crystal	space group	system	theory	remark	result	experimental value
PbAu5Ge	P4/mmm	-	DFT (LDA)	-	DOS near E_F (about ±0.2 eV) 0.327 states/eV per atom; Voigt–Reuss–Hill shear modulus 14.48 GPa; polycrystalline Young's modulus (Hill) 41.89 GPa; stiffness matrix element C11 147.2 GPa; stiffness matrix element C12 117.5 GPa; stiffness matrix element C13 119.8 GPa	-
Mg3Cd5S7Te	Cm	-	DFT (r2SCAN)	-	calculated VBM–CBM gap 1.90 eV	-
Ta4SnC2As	P-6m2	+1.6% biaxial strain in the (0001) plane	DFT (PBEsol)	-	DOS near E_F (about ±0.2 eV) 0.379 states/eV per atom; energy difference ΔE with respect to the unstrained lattice 5.024 meV/atom; mean in-plane normal stress in the tension-positive convention 3.408 GPa	-
ZnLa	Pm-3m	-	CHGNet 0.3.0 (machine-learned potential)	-	volume 26.5 Å^3/atom	volume 26.37 Å³/atom (diffraction)
MnCrW2	Fm-3m	-	DFT (r2SCAN)	-	B_0 305 GPa	-
Pt3Pd3Ta2Mg4	P4/mmm	-	DFT (r2SCAN)	-	DOS near E_F (about ±0.4 eV) 0.421 states/eV per atom	-
Pt2Nb	Immm	-	HISS	-	volume 15.5 Å^3/atom	volume 15.60 Å³/atom (diffraction)
In7PAs4Sb2	R3m	-	DFT (PBEsol)	-	stiffness matrix element C44 21.53 GPa; Hill-averaged Poisson ratio 0.300; calculated Vickers hardness (empirical relation) 3.621 GPa; longitudinal wave speed c_L in a polycrystal 3.897 km/s; shear sound speed (polycrystalline) 2.082 km/s; θ_D from the mean sound velocity 224.0 K	-
NiAu5As	P4/mmm	-	hybrid DFT (HSE06)	-	DOS near E_F (about ±0.2 eV) 0.399 states/eV per atom; stiffness matrix element C11 147.8 GPa; stiffness matrix element C12 93.23 GPa; stiffness matrix element C13 111.7 GPa; stiffness matrix element C33 136.4 GPa; stiffness matrix element C44 27.60 GPa	-
NiV	P4/nmm	-	DFT (LDA)	-	volume 11.3 Å^3/atom	-
C12H12N2Te2	P-1	under 1 GPa pressure	DFT (LDA)	doubtful: the cell isn't fully relaxed	volume 9.9 Å^3/atom	C12H12N2Te2 (P-1) at ambient pressure: volume 11.63 Å³/atom (93 K, diffraction)
Na2BaBe2F8	R-3m	-	hybrid DFT (HSE06)	-	average electron effective mass 0.56 m_e	-